Calculations on scheelite-type SrMoO4 [I41/a] with r²SCAN yield an atomic volume of 14.6 Å³ per atom. When SrMoO4 (I41/a) is measured, the volume is 14.71 Å³/atom (diffraction).
Calculations on Ga9Ni13 [C2/m] with r²SCAN yield an E_ads(H) from r2SCAN of -0.90 eV.
Calculations on InSb3Te6 [R-3m] (temperature: 300, doping: 20) with r²SCAN yield a complexity factor (n-type, 10²⁰ carriers/cm³, 300 K) of 0.6, a complexity factor N_v*K* at a hole doping level of 10²⁰ cm⁻³ and T = 300 K of 10.2, a best-to-worst-axis S²σ ratio at 300 K, at the hole concentration that maximizes the best-axis S²σ of 2.1 and a two-signed S(300 K) of 0.0 uV/K.
Calculations on SnGeTe2 [Pm] with r²SCAN+rVV10 yield a magnetization M of 0.00 μB/atom.
Calculations on NbHf4N5 [I4/m] with r²SCAN yield a formation energy of -1.78 eV/atom.
Calculations on Ga4GeSb2Se [I-42m] with r²SCAN yield a formation energy of -0.27 eV/atom.
Calculations on the (001) surface of Ni2Te3O8 [C2/c] with r²SCAN+U yield a surface formation energy of 0.52 J m⁻².
With r²SCAN, we obtain for interstitial Zn in Co3Fe2 [I4/mmm] (remark: with one Co atom pushed out of its site, with the framework broken) a binding energy of an extra zinc atom to the host lattice of -5.21 eV.
Calculations on Al7GaLa8O24 [Pm-3m] with HSE06, of the electrons alone, at long wavelengths yield a refractive index anisotropy (Δn) of 0.000 and a n of 2.061.
Calculations on BaZrTeO6 [P-31c] with r²SCAN yield a modulus of rigidity (G) of 38 GPa and a Young modulus of 100 GPa.
Calculations on WAl7Ag8O16 [P-3m1] with r²SCANh (remark: the magnetic order is undecided) yield a magnetization M of 0.09 μB/atom.
With r²SCAN, we obtain for Al4Co5Fe(105) surface [P4/mmm] a surface formation energy of 2.41 J m⁻².
Calculations on TiSi2O6(20-1) surface [C2/c] with r²SCAN+rVV10 yield a surface formation energy of 1.51 J m⁻².
Calculations on Ga16Bi8AgS31 [P1] with r²SCAN (remark: the magnetic order is undecided) yield a magnetization M of 0.02 μB/atom.
With PBEsol, we obtain for the (123) surface of Co5Al6 [Immm] (no spin) a work function of 4.82 eV.
With r²SCAN, we obtain for the (21-30) surface of Zr5Ge3B [P63/mcm] a work function of 4.25 eV.
With r²SCAN+rVV10, we obtain for the (010) surface of Ta3Sb5O15 [Pnc2] (atoms: as cut) (remark: a learned potential puts a cut that couldn't be used 0.12 J/m² lower) an ionisation energy I at the semilocal level of 7.57 eV and a depth of the conduction band minimum below the vacuum level in semilocal DFT of 5.30 eV.
Calculations on ScMg7Bi16O48 [Fmmm] with r²SCANh yield an atomic volume of 12.7 Å³ per atom.
With r²SCAN+rVV10, we obtain for ZnSc2N [Cmcm] an elongation of the equilibrium crystal habit of 1.09, a flatness of the Wulff polyhedron of 1.002, a surface area fraction of the dominant form on the equilibrium crystal shape of 50 %, an area-averaged γ of the equilibrium crystal shape (ECS) of 1.66 J m⁻², a 5 nm particle formation energy of -1.068 eV/atom and a sphericity of the equilibrium crystal shape of 0.90.
Calculations on Sn2BF7 [Pnma] with an optimally tuned hybrid with spin-orbit coupling yield a theoretical band gap of 7.48 eV.
Calculations on Ti3N2 [P-3m1] with r²SCAN (remark: the magnetic order is undecided) yield a magnetization M of 0.11 μB/atom.
Calculations on the (110) surface of Heusler Cu2TiIn [Fm-3m] with r²SCAN yield a work function of 4.70 eV.
With r²SCAN with spin-orbit coupling, we obtain for ZnBeTe2 [P-4m2] a linear spin-splitting coefficient at the conduction band minimum (r2SCAN) of 0.19 eV Å, a Rashba contribution to the spin texture at the conduction band edge (r2SCAN) of 0.00 %, a uniaxial spin fraction at the CB edge (r2SCAN) of 50 %, an overall uniaxial spin fraction at the conduction band minimum in r²SCAN of 50 % and a valley splitting energy at the top of the valence band with the r2SCAN meta-GGA of 0.000 meV.
Calculations on ε-Al30Mg23(10-11) surface with r²SCAN (remark: on (10−11), next to Al and Mg) yield an energy barrier for dissociating gaseous H2 on the surface (r²SCAN) of 0.607 eV, a final-state energy for H2 dissociation onto adjacent sites (r2SCAN) of -0.12 eV and a r2SCAN saddle-point energy for H2 dissociation of 0.61 eV.